Simulation summary

VBr$_2$ [P312, #149] was studied in r2SCAN+rVV10, where its density equals 4.79 g/cm³, its energy above competing phases equals 58 meV/atom and its cohesive energy equals 3.86 eV/atom. When VBr2 (P-3m1) is measured, the cohesive energy is 3.81 eV per atom (heats of formation). When VBr2 (hexagonal, P-3m1) is measured, the density is 4.58 g/cm³. Within PBE, NaLiSiF$_6$ [P$\bar{3}$1c, #163] is found to have a computed least direct gap of 7.64 eV. MoF$_3$ [Cmmm, #65] was studied in HSE06, where its computed band gap equals 3.91 eV. Mn$_2$FeGe [P4/mmm, #123] was studied in LDA, by a search for non-collinear orders, where its net moment with spins free to turn equals 5.32 μB per formula unit. Within r2SCAN+U, Ag2Fe3O2F7 [Ima2] is found to have a density of 5.11 g/cm³ and an energy above competing phases of 31 meV/atom. Within DD-r2SCANH, LiAlC [Pnma, #62] is found to have a computed band gap of 2.03 eV. La3Fe2O10 [C2/m] was studied in PBE, where its energy of formation equals -2.24 eV/atom. Within r2SCAN+U, MnF3 [R-3] is found to have a net moment of 1.00 μB/atom. WMn [Pm$\bar{3}$m, #221] was studied in PBE, where its density equals 14.63 g/cm³, its cohesive energy equals 6.01 eV/atom and its states at Fermi level equals 1.24 per eV per atom. Hf$_4$CuSi$_2$ [Cmmm, #65] was studied in r²SCAN, where its net moment equals 0.00 μB/atom. skutterudite IrAs$_3$ was studied in r²SCAN, where its volume equals 19.3 Å³/atom. Experimentally, IrAs3 (Im-3) has a volume of 18.97 Å³/atom (diffraction). Within r²SCAN, W$_2$MnB$_2$ [P4/mbm, #127] is found to have a volume of 10.6 Å³/atom. Experimentally, W2MnB2 (P4/mbm) has a volume of 10.58 Å³/atom (diffraction). KCrH3 [P63/mmc] was studied in r²SCAN, where its spin polarisation of a current along its best direction equals 0.0 %, its largest altermagnetic splitting equals 0.00 eV, its mean altermagnetic splitting equals 0.000 eV and its lead of the best altermagnetic order over the best other equals -364.7 meV per magnetic atom. Within r2SCAN+rVV10, Ba3P14 [P-3m1] is found to have a computed band gap of 1.22 eV. Within r²SCAN, Na$_5$Mn$_6$Sb$_4$As$_2$ [Cmm2, #35] is found to have a density of 4.38 g/cm³, an energy above competing phases of 50 meV/atom, a cohesive energy of 2.88 eV/atom and a states at Fermi level of 0.29 per eV per atom. Na$_2$BeC$_4$ [I$\bar{4}$2d, #122] was studied in PBEsol, where its computed least direct gap equals 4.05 eV. Ba$_2$PdWO$_6$ [Fm$\bar{3}$m, #225] was studied in r²SCAN, where its volume equals 14.1 Å³/atom. CsBrF [I4/mmm, #139] was studied in r2SCAN+rVV10, where its energy of formation equals -2.00 eV/atom. BiSeBr [Pnma, #62] was studied in r2SCAN+rVV10, where its density equals 6.84 g/cm³, its energy above competing phases equals -23 meV/atom and its cohesive energy equals 2.88 eV/atom. Measurements on it find a density of 6.94 g/cm³ (298 K, X-ray). Within r²SCAN, CuNiF$_6$ [R$\bar{3}$, #148] is found to have a density of 4.52 g/cm³, an energy above competing phases of 19 meV/atom, a cohesive energy of 3.52 eV/atom and a states at Fermi level of 0.33 per eV per atom. Si$_4$H$_9$Cl$_5$ [P1, #1] was studied in r2SCAN+D4, where its energy of formation equals -0.40 eV/atom. LiMnF$_5$ [I$\bar{4}$, #82] was studied in HSE06, where its narrowing of the HSE06 gap on aligning the spins equals 0.78 eV and its HSE06 gap with parallel spins equals 3.10 eV. Within r2SCAN+rVV10, Ba2BiTe [P63/mmc] is found to have an energy of formation of -1.54 eV/atom. CrAu$_3$ [Pm$\bar{3}$m, #221] was studied in PBE, where its density equals 15.30 g/cm³, its energy above competing phases equals 61 meV/atom, its cohesive energy equals 3.25 eV/atom and its states at Fermi level equals 0.42 per eV per atom.